DFT results

crystal & symmetry & system & experiment & functional & volume [Å³/atom] \\
\hline
zirconium dioxide & Pca21, no. 29 & - & volume = 11.28 Å³/atom (diffraction) & r2SCAN meta-GGA & 11 \\
A15 Nb3Ge & Pm-3n & -1% biaxial strain in the (110) plane & unstrained Nb3Ge (Pm-3n): volume = 17.25 Å³/atom (diffraction) & r2SCAN meta-GGA & 17 \\
Hf2ZrSe3Te3 & P3m1, no. 156 & - & - & PBE+D3(BJ) & 27 \\
ordered Zr0.5Ti0.5Sn & Pmn21, no. 31 & biaxially strained by -0.75% in the (010) plane & - & DFT-LDA & 20 \\
Pt2Ru3 & I4/mmm, no. 139 & - & - & DFT (PBE) & 14 \\
Nb2W3C2N3 & Pm, no. 6 & - & - & DFT-LDA & 10 \\
BaSr2Ge3O9 & P4/mmm, no. 123 & biaxially strained by +4.5% in the (110) plane & - & DFT (PBEsol) & 12 \\
MoPdSi & F-43m, no. 216 & - & - & PET-OMat-S (machine-learned potential) & 17 \\
orthorhombic platinum silicide & Pnma, no. 62 & - & volume = 14.79 Å³/atom (diffraction) & DFT-LDA & 15 \\
Ge2SbAsTe5 & P3m1, no. 156 & biaxially strained by -0.5% in the (0001) plane & - & rev-vdW-DF2 & 29 \\
gallium(III) nitride & - & biaxially strained by -1.5% in the (11-20) plane & unstrained GaN (P63mc): volume = 11.52 Å³/atom (diffraction) & GFN1-xTB (tight binding) & 13 \\
LiCu2H6 & P321, no. 150 & - & - & PET-OMat-S (machine-learned potential) & 7 \\